Calculated properties

Al$_{4}$InAs$_{4}$Sb in Imm2, under uniaxial strain of +2.4% in the [100] direction; LDA; volume: 24.9 Å³ per atom
HgCd$_{2}$S$_{2}$Se in Imm2; Stillinger-Weber (force field); volume: 25.9 Å³ per atom
clausthalite (PbSe); SCAN; volume: 29.1 Å³ per atom [experiment: volume 28.67 Å³/atom (298 K, diffraction)]
GaIn$_{3}$N$_{4}$ in R3m; WC; volume: 14.8 Å³ per atom